sodium zinc phosphide (NaZnP) (F-43m)
functional: r2SCAN+rVV10
magnetic moment per atom: 0.00 Bohr magnetons per atom

Mg3Ti5C2O4 (P3m1)
functional: DFT-r2SCAN
remark: the magnetic order is undecided
magnetic moment per atom: 0.03 Bohr magnetons per atom

Li2CuO2 (C2/m)
functional: DFT-r2SCAN
largest local moment: 0.64 μB
saturation magnetisation μ_0M_s: 0.00 T
FM stabilisation energy against the most favourable competing order: -7 meV per magnetic atom
expt.: Li2CuO2 (Immm): saturation moment per atom = 0.198 μB (single crystal, in a saturating field, 1.45 K, pulsed-field magnetization to 60 T); Li2CuO2 (orthorhombic Immm): ordered moment = 0.963 μB (single crystal, for Cu, 2 K, single-crystal neutron diffraction)

RbGa(SeO4)2 (P321)
functional: DFT-r2SCAN
magnetic moment per atom: 0.00 Bohr magnetons per atom